crystal  symmetry  system  method  remark  cell volume per atom [A^3/atom]  expt.
CaMn2As2  No. 164  (0001) biaxial strain, ε = +3%  HISS  not the ground state  24  -
bilayer nickelate La-326  -  -  GGA-PBEsol  -  13  volume = 13.83 Å³/atom (298 K, diffraction)
CdPb3S3Se  No. 160  -  HSE06 hybrid DFT  -  33  -
CaLaCuGa  No. 216  -  HSE06 hybrid DFT  -  25  -
HfNb  No. 65  -  PET-OMAD-S (machine-learned potential)  -  19  -
Ag2SnPbBr6  No. 8  (001) biaxial strain, ε = -1%  SevenNet-0 (machine-learned potential)  -  38  -
CeSn3O8  No. 221  -  optPBE-vdW  -  12  -
Y2IrSi  No. 38  +2% strain applied along the [001] axis  GGA-PBEsol  -  21  -